Within PBE+D3(BJ), γ-InSe is found to have an a-axis lattice constant of 4.039 Å, a cell length c of 24.90 Å, a crystal density of 5.487 g/cm^3, an average nearest-neighbor distance of 2.662 Å and a shortest interatomic distance involving In of 2.662 Å. When it is measured, a = 4.002, c = 24.961 Å (gamma polytype, rhombohedral, X-ray diffraction) and the density is 5.59 g/cm³ (rhombohedral).

Within r2SCAN, Cd₄Zn₂S₃Se₃ (P3m1) is found to have an a-axis lattice constant of 4.124 Å, a cell length c of 20.48 Å, a crystal density of 5.028 g/cm^3 and an average nearest-neighbor distance of 2.485 Å.

In5PSb4 (R3m) (-1.5% uniaxial strain along [0001]) was studied in PBE, where its a-axis lattice constant equals 4.616 Å, its cell length c equals 55.51 Å, its crystal density equals 5.311 g/cm^3, its average nearest-neighbor distance equals 2.774 Å, its shortest P–neighbor distance in the first coordination shell equals 2.574 Å and its distance from P to its farthest first-shell neighbor equals 2.743 Å.

A two-dimensional (2D) nanosheet of PtSe₂ was studied in PBE, where its a-axis lattice constant equals 3.747 Å, its average nearest-neighbor distance equals 2.528 Å and its thickness excluding van der Waals radii equals 2.617 Å.